ordered Ta$_{0.5}$Nb$_{0.5}$N (space group Pmc2$_{1}$, orthorhombic) / PET-OMAD-S (machine-learned potential) / volume 12.7 Å³ per atom
ScYCs$_{2}$S$_{4}$ (space group P$\bar{3}$m1, trigonal) / PET-OMat-S (machine-learned potential) / volume 27.8 Å³ per atom
ScLu$_{3}$La$_{4}$O$_{12}$ (space group P$\bar{1}$, triclinic) / PET-OMAD-S+D3(BJ) (machine-learned potential) / volume 14.0 Å³ per atom
Hg3Ga3Te2SeI3 (space group P31m) / HSE06+D3 / volume 32.7 Å³ per atom
TlZr$_{2}$ (space group I4/mmm, tetragonal) / MS1 / volume 22.9 Å³ per atom
K4Sr4AsPBi2 (space group I4mm) / r2SCAN+SOC / volume 41.4 Å³ per atom
Zr3Ir2PdAl3 (space group P-62m) / DFT-LDA / volume 16.7 Å³ per atom
WAlS4 (space group C2/m) / HSE / volume 18.9 Å³ per atom
L10 IrNb, -1.5% [100] uniaxial strain / GGA-PBEsol / volume 15.4 Å³ per atom [measured: unstrained IrNb (P4/mmm): volume = 15.68 Å³/atom (diffraction)]
anatase (TiO$_{2}$) / PET-MAD-S 1.6 (machine-learned potential) / volume 11.3 Å³ per atom [measured: volume = 11.36 Å³/atom (diffraction)]
ordered Cd$_{0.4}$Hg$_{0.4}$Zn$_{0.2}$S (space group R3m, rhombohedral), +1.5% biaxial strain parallel to (0001) / GGA-PBEsol / volume 24.2 Å³ per atom
HfSe$_{2}$Cl$_{2}$ (space group P$\bar{1}$, triclinic) / r2SCAN+D3(BJ) / volume 25.2 Å³ per atom
ordered Sr$_{0.5}$Ca$_{0.5}$AuGa (space group P$\bar{3}$m1, trigonal) / r²SCAN / volume 23.2 Å³ per atom
BiRhF6 (space group R-3) / GGA-PBEsol / volume 14.8 Å³ per atom
CuPtBa$_{2}$Sb$_{2}$ (space group P$\bar{6}$m2, hexagonal) / DFT-LDA / volume 27.7 Å³ per atom
Co$_{2}$RuV (space group P4/mmm, tetragonal) / SevenNet-l3i5 (machine-learned potential) / volume 12.0 Å³ per atom
Ga$_{2}$B$_{2}$As$_{3}$Sb (space group R3m, rhombohedral) / GGA-PBEsol / volume 19.1 Å³ per atom
K$_{2}$SO$_{3}$ (space group P$\bar{3}$m1, trigonal) / OFR2 / volume 17.4 Å³ per atom
Sn2CdO2Cl2 (space group C2/m) / rVV10 / volume 21.6 Å³ per atom
ordered Zr$_{0.5}$Ti$_{0.5}$NiGe$_{2}$ (space group P4mm, tetragonal), under an applied pressure of 10 GPa / r²SCAN / volume 14.3 Å³ per atom
PtLaAsF (space group P4/nmm, tetragonal) / HSE / volume 17.9 Å³ per atom
ordered Mg$_{0.5}$Hg$_{0.5}$Te (space group Pmn2$_{1}$, orthorhombic) / AM05 / volume 32.2 Å³ per atom
Al4InNAs4 (space group Imm2) / r2SCAN+rVV10 / volume 20.7 Å³ per atom
Ti$_{3}$S$_{5}$Se (space group Cm, monoclinic) / HSE06+D3(BJ) / volume 18.3 Å³ per atom